Compound, Space group, System, Theory, Remark, Result, observed
IrO(Se2O5)(SeO3), Cc, 193Ir Mössbauer spectrum, r2SCAN+rVV10, -, Ir quadrupole splitting -2.80 mm/s; electric field gradient Vzz at Ir -16.9 ×10²¹ V/m²; electric field gradient asymmetry η at the iridium nucleus 0.66, -
LiGeNbO5, Pnma, -, r2SCAN, -, hole polaron effective mass 10 m₀, -
OsAsTe, P21/c, -, r2SCAN, -, electric field gradient Vzz at Os 11.6 ×10²¹ V/m²; electric field gradient asymmetry η at the osmium nucleus 0.69; Os NQCC (absolute value) 242 MHz; highest ν_NQR(Os) 130 MHz, -
R3m RbIO3(11-20) on R3c BiAlO3(11-20), -, -, r2SCAN+rVV10, -, work of separation per unit area 0.67 J m-2; interfacial dipole shift 0.26 eV, -
BaW2TeO9, P2_1, "point defect W_{Te}, growth conditions most conducive to defect formation", r2SCAN with HSE06 band edges, -, formation energy for EF in the middle of the band gap 1.66 eV, -
RbHfF5, Cmce, "point defect F_{i}, growth conditions most conducive to defect formation", r2SCAN with HSE06 band edges, -, formation energy for EF in the middle of the band gap -0.08 eV, -
BiMnO3, C2/c, -, B3LYP, -, calculated lowest direct bandgap 2.67 eV, "band gap = 0.9 eV (monoclinic distorted perovskite, powder, soft X-ray emission and absorption)"
CrRh5Pt2, I4/mmm, -, r2SCAN, -, mean spins by Hirshfeld partitioning (Cr) 2.49 μB, -
Ti3Cu2Au, P4mm, 197Au Mössbauer spectrum, r2SCAN, -, Au quadrupole splitting -1.02 mm/s; electric field gradient Vzz at Au -9.64 ×10²¹ V/m²; electric field gradient asymmetry η at the gold nucleus 0.00, -
Y3Fe7Ga2, R-3m, -, r2SCAN with spin–orbit coupling, -, magnetocrystalline anisotropy coefficient -0.19 MJ/m³; MCA energy -0.032 meV per magnetic atom, -
Mg2Zr3Au3, P6_3/mcm, -, r2SCAN, -, electric field gradient Vzz at Au 8.25 ×10²¹ V/m²; electric field gradient asymmetry η at the gold nucleus 0.72; Au NQCC (absolute value) 109 MHz; highest ν_NQR(Au) 59.1 MHz, -
K2MnSi3O8, P1, -, r2SCAN with spin–orbit coupling, -, magnetocrystalline anisotropy coefficient 0.0044 MJ/m³; MCA energy 0.0056 meV per magnetic atom, -
LiCeEuSe3, Cmcm, -, r2SCAN+rVV10, -, fully spin-polarised energy range at the top of the valence band 1.84 eV; energy separation between the spin-up and spin-down conduction band minima 0.19 eV, -
Y2PtAl8, P4/mmm, -, r2SCAN, -, electric field gradient Vzz at Pt 6.68 ×10²¹ V/m²; electric field gradient asymmetry η at the platinum nucleus 0.00, -
BaAu2Si2, I4/mmm, 197Au Mössbauer spectrum, r2SCAN, -, Au quadrupole splitting -0.31 mm/s; electric field gradient Vzz at Au -2.94 ×10²¹ V/m²; electric field gradient asymmetry η at the gold nucleus 0.00, -
"cubic GaN (111)A/SiC (111)B [F-43m] heterojunction, fit 3", -, -, r2SCAN+rVV10 with HSE06 band edges, not checked against measurements, valence band lineup (GaN measured from SiC) -0.18 eV; conduction band lineup (GaN measured from SiC) 0.60 eV, "the interface of GaN with SiC: valence band offset = 0.48 eV (in size, (0001) face, type II, capacitance-voltage); the interface of SiC with GaN: conduction band offset = 0.62 eV (in size, on 6H-SiC, type-II)"
Ta6Mo2Os, C2/m, -, r2SCAN, -, Os NQCC (absolute value) 109 MHz; highest ν_NQR(Os) 54.4 MHz, -
NaYRuH6, F-43m, at 300 K, r2SCAN, -, phonon frequency at which cumulative κ_lat reaches 50% of the total 98 1/cm; phonon frequency at which cumulative κ_lat reaches 90% of the total 159 1/cm, -
Bi4GeTe7, P-3m1, -, r2SCAN with spin–orbit coupling, "The undoped crystal's own electrons and holes change the coefficient by 10 μV/K or more up to 10¹⁹ per cm³ at 300 K, up to 10²⁰ at 600 K and up to 10²⁰ at 900 K, and the second set's often at heavier doping and lower temperature too. Those values hang on the gap, and on giving electrons and holes the same relaxation time. r2SCAN can close a real gap. HSE06 gives these bands a gap of 0.01 eV", Seebeck coefficient Sa of the undoped material at 300 K -6 μV/K; Seebeck coefficient Sa of the undoped material at 600 K 6 μV/K; Seebeck coefficient Sa of the undoped material at 900 K -16 μV/K; intrinsic Seebeck coefficient along the c axis at 300 K 229 μV/K; intrinsic Seebeck coefficient along the c axis at 600 K 274 μV/K, -
Ca4C3S, R3m, -, r2SCAN+rVV10, -, net magnetization 0.00 μB per atom, -
rucklidgeite (PbBi2Te4), R-3m, holes, HSE06 with spin–orbit coupling, -, maximum power factor per unit relaxation time (PF/τ) at 900 K 74 ×10¹⁰ W/(m K² s), -
L12 Pd3Au, -, -, r2SCAN, -, Curie temperature (Tc) 66 K; magnetic ordering temperature in the mean-field approximation 91 K; Weiss temperature 91 K; energy span of the magnon dispersion 389 meV, -
ZnTe, P6_422, holes, HSE06 with spin–orbit coupling, -, thermopower at 300 K for a doping level of 1e+21 cm⁻³ 17 μV/K, -
Ca4CuAu, C2/c, -, r2SCAN, -, Au NQCC (absolute value) 184 MHz; highest ν_NQR(Au) 92.2 MHz, -